Computed values

According to OFR2, tetragonal Zr$_{2}$Zn [I4/mmm] has a ΔH$_{f}$ of -0.19 eV atom⁻¹. At the r²SCAN level, PbTe [P63/mmc] (-1.2% biaxial strain in the (11-20) plane) shows a volume per atom of 35.0 Å3/atom. Experiment gives unstrained PbTe (Fm-3m) a volume of 29.18 Å³/atom (diffraction). At the PET-OMat-S (machine-learned potential) level, Sr2ZnNAs [P21/m] shows a bulk modulus of 51 GPa. At the rVV10 level, α-AgGaO$_{2}$ [R$\bar{3}$m] shows a calculated E$_{g}$ (direct) of 1.768 eV. Experimentally, AgGaO2 (Pna21) has a band gap of 2.2 eV (powder). According to PET-OMAD-S (machine-learned potential), trigonal SrLaAl$_{2}$Si$_{2}$ [P$\bar{3}$m1] has a lowest q = 0 optical phonon frequency ν$_{opt}$ (minus sign if imaginary) of 97.08 1/cm. At the r²SCAN+SOC level, PbAt2 [P63mc] (remark: doubtful: it includes the strain energy of another functional's geometry) shows a ΔH$_{f}$ of -0.46 eV atom⁻¹. According to r²SCAN+D3(BJ)-ATM, Ag2LuGaSe2Te2 [C2] has a calculated band gap of 1.26 eV. At the DD-r²SCANH level, orthorhombic Li$_{3}$TaSe$_{2}$Te$_{2}$ [Cmm2] shows a calculated band gap of 3.80 eV. At the r²SCAN level, antiperovskite Co$_{3}$InN (remark: doubtful) shows a lowest q = 0 optical phonon frequency ν$_{opt}$ (minus sign if imaginary) of 164.8 1/cm. At the M05 level, monoclinic Ba$_{2}$YTaO$_{6}$ [C2/m] (using the Ba$_{2}$LaTaO$_{6}$ cell parameters) shows a calculated band gap of 5.92 eV. When unstrained Ba2YTaO6 (Fm-3m) is measured, the band gap is 4.6 eV (powder, diffuse reflectance). At the PET-OMat-S (machine-learned potential) level, rhombohedral CsI$_{3}$ [R$\bar{3}$m] shows a volume per atom of 52.3 Å3/atom. As measured, CsI3 (Pnma) has a volume of 47.45 Å³/atom (diffraction). According to PBEsol, Sc4Ru3In [P4/mmm] has a bulk modulus of 133 GPa.